Calculated properties

crystal  symmetry  system  functional  remark  result  experimental value
HfNiGe  Pnma  (010) surface, 5.7 Å film  GGA-PBEsol  -  surface energy γ 2.40 J/m²  -
ordered Rb0.8K0.2I  Immm, #71  neutral Va(I) (site 1 of 3), 30-atom cell, from the pure elements  r²SCAN  -  formation energy E_f 4.02 eV  -
BiSeBr (bismuth selenobromide)  P3m1, #156  2D sheet, 2 layers  sX-LDA  -  calculated direct gap Eg,dir 1.853 eV; mh* (harmonic average over directions) 1.156 m0  BiSeBr (Pnma): smallest direct gap 1.54 eV (film, room-temperature photoluminescence peak)
Ti6C3N2  C2/m  -  GGA-PBEsol  -  cell volume per atom 10.5 A^3/atom  -
ordered Mg0.4Cd0.4Zn0.2Te  I-4m2, #119  neutral Va(Zn), 50-atom cell, from the pure elements  r2SCAN+D3(BJ)-ATM  doubtful: it includes the strain energy of another functional's geometry  formation energy E_f 3.15 eV  -
VMnAl2  F-43m, #216  -  GGA-PBEsol  without LO-TO splitting  ω_max(Γ) 424 cm⁻¹  -
LiCl (lithium chloride)  F-43m, #216  (110) facet, 3.8 Å film  HSE06+BSE  -  binding energy of the lowest zero-momentum exciton 2.926 eV; photon energy of the first optically allowed exciton resonance 4.421 eV  -
Sc4AsTe3  Cmmm, #65  Al(As), 1 in 4  r²SCAN  -  unit-cell edge length a 8.274 angstrom; unit-cell parameter b 11.63 angstrom; c-axis lattice parameter 4.072 angstrom; average distance from the dopant site to its 6 nearest neighbors 2.763 angstrom; volumetric strain based on volume per atom 0.695 %  -
KLaSiSe4  P21  neutral La vacancy, 28-atom cell  optB88-vdW  doubtful  total magnetization of the cell 0.224 Bohr magnetons; highest spin magnetic moment among all atomic sites 0.033 Bohr magnetons  -
HfS2 (hafnium disulphide)  Fd-3m, #227  neutral Va(Hf), 24-atom cell  r²SCAN  doubtful: the cell, or its vacuum, may be too small for this result  mean radial displacement of the defect's first coordination shell (positive outward) 0.287 angstrom; largest displacement of a host atom 1.369 angstrom  -
Ti2Mo (001) surface  I4/mmm, #139  18.9 Å film  GGA-PBEsol  -  surface energy γ 1.62 J/m²  -
BaRuP  P4/nmm, #129  -  PBEsol+DMFT  -  long-time d-shell moment in the paramagnet (maximum over sites) 0.065 Bohr magnetons; highest instantaneous on-site magnetic moment of the d electrons 1.424 Bohr magnetons; effective mass enhancement 1.043  -
ordered Hf0.75Ti0.25SSe  -  Te(S) (site 4 of 4) in a sheet, 1 in 12  r²SCAN  -  CBM depth below vacuum 5.41 eV  -
Ca3IrAl3Si2  P-62m, #189  -  HISS+SOC  doubtful  N(E) within ~0.2 eV of EF 0.478 states/eV per atom  -
Pt2SnBi (100) surface  Pmmn, #59  8.4 Å film  MS-PBEl  doubtful: it includes the strain energy of another functional's geometry  surface energy γ 0.91 J/m²  -
Ta2CrRu  Fm-3m  neutral Ru-on-Ta antisite, 32-atom cell, from the pure elements  MS-PBEl  doubtful: it includes the strain energy of another functional's geometry  formation energy E_f 1.77 eV  -
Ru3Co2Cu (010) surface  Amm2, #38  6.6 Å film  r²SCAN  doubtful  net magnetic moment μ 0.86 Bohr magnetons per atom  -
Rh2Sn3 (11-20) surface  P63/mmc, #194  8.3 Å film  HSE12s  doubtful: it includes the strain energy of another functional's geometry  surface energy γ 1.21 J/m²  -
Cs2NiPo2 (010) surface  Immm, #71  8.4 Å film  HSE12  -  CBM depth below vacuum 2.44 eV  -
Sc2NS  P63/mmc  (11-20) surface, 5.0 Å film  GGA-PBEsol  -  surface energy γ 1.83 J/m²  -
La8AuZn2  P-1, #2  neutral Au(Zn), 33-atom cell, from the pure elements  GGA-PBEsol  -  formation energy E_f -1.00 eV  -
Ta2WN3  P31m, #157  Nb(Ta), 1 in 12  rev-vdW-DF2  doubtful: the cell's symmetry or starting geometry may have kept it from a lower structure  N(E) within ~0.4 eV of EF 0.515 states/eV per atom  -
In2GaPSb2  I-4m2  -  PET-MAD-S 1.6 (machine-learned potential)  -  incompressibility 51 GPa  -
Hf2SnSe6  P-31m, #162  2D sheet, 1 layer  HSE12  -  ionization potential 6.54 eV  -